SrCd₅Bi₄ (P3̄m1, #164), -0.5% [112̄0] uniaxial strain; DFT-r2SCAN; volume per atom: 31.0 Å³ per atom
C₁₀H₂Cl₂O₂S₂ (P2₁/c, #14), under an applied pressure of 2 GPa; r2SCAN+D3(BJ); volume per atom: 12.5 Å³ per atom [measured: C10H2Cl2O2S2 (P21/c) at ambient pressure: volume = 14.55 Å³/atom (100 K, diffraction)]